First-principles data

PET-OMat-S (machine-learned potential) run on CeCoSn (P4/nmm, No. 129) finished: Voigt–Reuss–Hill shear modulus = 24.46 GPa, aggregate Young's modulus Y (VRH) = 65.77 GPa, second-order elastic constant C11 = 128.0 GPa, second-order elastic constant C12 = 67.69 GPa, second-order elastic constant C13 = 28.87 GPa, second-order elastic constant C33 = 132.3 GPa
MS2 run on TlSe-type thallium indium ditelluride finished: V/N = 31.8 Å3/atom; vs lab value: volume 32.28 Å³/atom (diffraction)
PBE+D3 run on In2Ga2SbP3 (Cmm2, No. 35) finished: formation enthalpy = -0.22 eV/atom
DFT-PBEsol run on (11-20)-oriented Al3BiAsSb surface (P3m1, No. 156), film thickness 8.6 Å finished: electron affinity = 4.18 eV
DFT-PBE run on Al2BAs3 (P3m1, No. 156) (remark: doubtful: it includes the strain energy of another functional's geometry) finished: formation enthalpy = -0.13 eV/atom
DFT-PBEsol run on (001)-oriented monoclinic cobalt diantimonide surface (P2_1/c, No. 14), film thickness 11.5 Å finished: average nearest-neighbor distance ⟨dNN⟩ = 2.457 angstrom, film thickness (nucleus to nucleus) = 9.559 angstrom, min. internuclear distance = 2.405 angstrom
MACE-MPA-0 (machine-learned potential) run on BaCd2P2 (P-3m1, No. 164), neutral Ba vacancy, relative to the pure elements, supercell of 30 atoms finished: ΔEf = 3.39 eV
DFT-HSE06 run on ZrTiO4 (P2/c), (010) surface, 11.0 Å film finished: electron affinity = 2.42 eV
DFT-PBE run on (11-20)-oriented Al3B2P2As3 surface (R3m, No. 160), film thickness 7.5 Å finished: valence band maximum below the vacuum level = 5.22 eV
DFT-PBEsol run on HfZrNbN3 (Imm2, No. 44) finished: formation enthalpy = -1.73 eV/atom
HSE06@PBE run on Sn3S2Se4 (C2/m, No. 12), atomically thin sheet, thickness 1 layer finished: electron affinity = 4.98 eV
DFT-PBE run on PdPt3 (Pm-3m) finished: DOS within ~0.2 eV of EF = 1.884 states/eV per atom